Computed values

r²SCAN predicts that RbKAuAs (Ama2, orthorhombic) (under an applied pressure of 6 GPa) has an atomic volume of 26.2 A^3/atom.
r²SCAN gives BaAg2SnS2Se2 (C2) (+1% biaxial strain in the (001) plane) an atomic volume of 27.3 A^3/atom.
WC gives GeSiC (Imm2, orthorhombic) (-1.5% uniaxial strain parallel to [100]) an atomic volume of 14.2 A^3/atom.
HSE predicts that CuAgSb (P4/nmm) has an atomic volume of 18.7 A^3/atom.
HSE gives ScZr2MgN (P4/mmm) (+2.4% biaxial strain in the (001) plane) an atomic volume of 18.8 A^3/atom.
optB86b-vdW gives AgCuZn2 (Pmmn, orthorhombic) an atomic volume of 14.3 A^3/atom.
PET-OMat-S+D3(BJ) (machine-learned potential) gives HfSnS4 (P3m1) (+4.5% uniaxial strain along [1-100]) an atomic volume of 22.8 A^3/atom.
GGA-PBEsol predicts that Cs2HgGeSe4 (I-4) has an atomic volume of 33.5 A^3/atom.
GGA-PBEsol gives Cd3Ga3Bi3SeS2 (Cm) an atomic volume of 28.7 A^3/atom.
Measurements on Sr2RuH6 (Fm-3m) find a volume of 12.19 Å³/atom (diffraction). r²SCAN+D3(BJ) gives Sr2RuH6 (Fm-3m) an atomic volume of 11.9 A^3/atom.
PET-OMat-S (machine-learned potential) gives AgCuHgPbTe4 (I-4, tetragonal) an atomic volume of 33.9 A^3/atom.
PET-MAD-S 1.6 (machine-learned potential) gives Li2LaAgI6 (P-3m1, trigonal) an atomic volume of 53.7 A^3/atom.
r²SCAN predicts that Rh2PdZn3 (P4/mmm) (+0.5% biaxial strain in the (100) plane) has an atomic volume of 13.5 A^3/atom.
As measured, CdCO3 (R-3c) has a volume of 11.39 Å³/atom (diffraction). GGA-PBEsol gives calcite-type cadmium(II) carbonate an atomic volume of 11.5 A^3/atom.
CHGNet 0.3.0 (machine-learned potential) predicts that Pt2AuAg3 (P4/mmm, tetragonal) (under an applied pressure of 3 GPa) has an atomic volume of 16.7 A^3/atom.
B1WC gives ZnCrF6 (R-3, rhombohedral) an atomic volume of 12.4 A^3/atom.